Calculations on CsGa27Ge25Te26 (space group R3) with r2SCAN+rVV10 yield a volume of 31.2 Å³ per atom.
Calculations on Ca3GdBi3 (space group P213) with r²SCAN yield a density of 6.78 g/cm³, an energy above competing phases of -19 meV/atom and a cohesive energy of 3.53 eV/atom.
Calculations on Y2CuTiO6 (space group P21/c) (element: Cu) with PBEsol+U+V yield a mean U by linear response of 9.43 eV, a mean V to the ligands by linear response of 0.84 eV and a d share of the valence-band top by PBEsol+U+V of 12 %.
Calculations on CaU2N4 (space group P4/mmm) with r²SCAN yield a density of 8.99 g/cm³ and a cohesive energy of 5.74 eV/atom.
Calculations on Ba4O3(OH)2 (space group P-3m1) with r2SCAN+rVV10 yield a density of 5.29 g/cm³, an energy above competing phases of 42 meV/atom and a cohesive energy of 4.93 eV/atom.
With r2SCAN+U, we obtain for Li4TiV3O8 (space group C2/m) a volume of 9.0 Å³ per atom.
With PBE, we obtain for γ-cesium lead iodide a formation energy of -1.04 eV per atom. As measured, it has a formation enthalpy of -538.9 kJ/mol (solution calorimetry in DMSO).
Calculations on CsFeS2 (space group Immm) with PBE yield a formation energy of -0.90 eV per atom.